Calculated properties

- K3ScV2O8 (P-3m1): r²SCAN length of lattice vector a 5.755 Å, cell length c 7.422 Å [observed: a = 5.764, c = 7.475 Å (single crystal, 293 K, single-crystal X-ray diffraction)]
- monoclinic Ge3Si (#6), Ga substituting for Ge (Ga_Ge) (site 3 of 12), 1 in 24: r²SCAN length of lattice vector a 6.848 Å, lattice parameter b 3.954 Å, cell length c 13.03 Å, average distance from the dopant site to its 4 nearest neighbors 2.411 Å, change in average atomic volume 0.058 %